{"compound": "HFeS₂", "space_group": "Cmcm, no. 63", "system": "under 9 GPa", "method": "GGA-PBEsol", "remark": "doubtful", "unit-cell parameter a [Å]": 3.232, "length of lattice vector b [Å]": 14.41, "lattice constant c [Å]": 4.280, "ρ [g/cc]": 4.030, "mean distance to the closest neighbouring atom [Å]": 1.873, "shortest H–neighbor distance in the first coordination shell [Å]": 1.585}
{"compound": "ZnPb₂S₂Te", "space_group": "I4mm, no. 107", "system": "under 1.5 GPa", "method": "GGA-PBE", "unit-cell parameter a [Å]": 4.030, "lattice constant c [Å]": 20.72, "ρ [g/cc]": 6.628, "mean distance to the closest neighbouring atom [Å]": 2.716, "shortest S–neighbor distance in the first coordination shell [Å]": 2.289, "longest center-to-vertex distance in the S coordination polyhedron [Å]": 2.983}
{"compound": "W2Mo2S5Se3", "space_group": "P3m1", "system": "+3% biaxial strain in the (0001) plane", "method": "PBE+D3(BJ)", "unit-cell parameter a [Å]": 3.294, "lattice constant c [Å]": 24.41, "ρ [g/cc]": 6.926, "mean distance to the closest neighbouring atom [Å]": 2.468, "shortest S–neighbor distance in the first coordination shell [Å]": 2.430, "longest center-to-vertex distance in the S coordination polyhedron [Å]": 2.435}
{"compound": "ilmenite TiMgO₃", "method": "GGA-PBE", "unit-cell parameter a [Å]": 5.096, "lattice constant c [Å]": 14.03, "ρ [g/cc]": 3.793, "mean distance to the closest neighbouring atom [Å]": 1.911, "experiment": "a = 5.054, c = 13.898 Å (ilmenite, ceramic, hexagonal setting, X-ray diffraction), density 3.896 g/cm³ (geikielite, ilmenite type, 299 K, X-ray diffraction)"}
{"compound": "MoWN₂", "space_group": "Pmm2, no. 25", "method": "GGA-PBE", "unit-cell parameter a [Å]": 2.872, "length of lattice vector b [Å]": 2.881, "lattice constant c [Å]": 4.980, "ρ [g/cc]": 12.41, "mean distance to the closest neighbouring atom [Å]": 2.179, "shortest W–neighbor distance in the first coordination shell [Å]": 2.162}
{"compound": "Cu₂LiNaSe₂", "space_group": "Immm, no. 71", "system": "under biaxial strain of -1% in the (001) plane", "method": "GGA-PBEsol", "unit-cell parameter a [Å]": 5.426, "length of lattice vector b [Å]": 10.02, "lattice constant c [Å]": 10.92, "ρ [g/cc]": 3.527, "mean distance to the closest neighbouring atom [Å]": 2.392, "shortest Cu–neighbor distance in the first coordination shell [Å]": 2.244}
{"compound": "FeOsSb₃As", "space_group": "Pm, no. 6", "system": "ε_[010] = +3%, uniaxial", "method": "GGA-PBEsol", "unit-cell parameter a [Å]": 5.684, "length of lattice vector b [Å]": 3.213, "lattice constant c [Å]": 6.422, "ρ [g/cc]": 9.719, "mean distance to the closest neighbouring atom [Å]": 2.479, "shortest As–neighbor distance in the first coordination shell [Å]": 2.377}
{"compound": "InNi₅Sr", "space_group": "Pnma, no. 62", "method": "GGA-PBE", "unit-cell parameter a [Å]": 8.269, "length of lattice vector b [Å]": 4.930, "lattice constant c [Å]": 10.44}
{"compound": "MgZn2O3", "space_group": "P63mc", "method": "GGA-PBE", "unit-cell parameter a [Å]": 3.295, "lattice constant c [Å]": 15.73, "ρ [g/cc]": 4.560, "mean distance to the closest neighbouring atom [Å]": 1.998}
{"compound": "La2AgInSb4", "space_group": "P-4m2", "system": "at 1.5 GPa", "method": "r²SCAN", "unit-cell parameter a [Å]": 4.412, "lattice constant c [Å]": 11.28, "ρ [g/cc]": 7.466, "mean distance to the closest neighbouring atom [Å]": 3.127, "shortest In–neighbor distance in the first coordination shell [Å]": 3.050, "longest center-to-vertex distance in the In coordination polyhedron [Å]": 3.120}
{"compound": "Zn₄S₂SeTe", "space_group": "P3m1, no. 156", "system": "ε_[0001] = +3%, uniaxial", "method": "GGA-PBEsol", "unit-cell parameter a [Å]": 3.928, "lattice constant c [Å]": 13.39, "ρ [g/cc]": 4.940, "mean distance to the closest neighbouring atom [Å]": 2.408, "shortest Zn–neighbor distance in the first coordination shell [Å]": 2.354, "longest center-to-vertex distance in the Zn coordination polyhedron [Å]": 2.661}
{"compound": "wurtzite MgO", "space_group": "P63mc", "method": "GGA-PBE", "unit-cell parameter a [Å]": 3.312, "lattice constant c [Å]": 5.112, "ρ [g/cc]": 2.756, "mean distance to the closest neighbouring atom [Å]": 1.990, "shortest O–neighbor distance in the first coordination shell [Å]": 1.990, "longest center-to-vertex distance in the O coordination polyhedron [Å]": 2.005, "experiment": "MgO (periclase, Fm-3m): density 3.58 g/cm³ (298 K)"}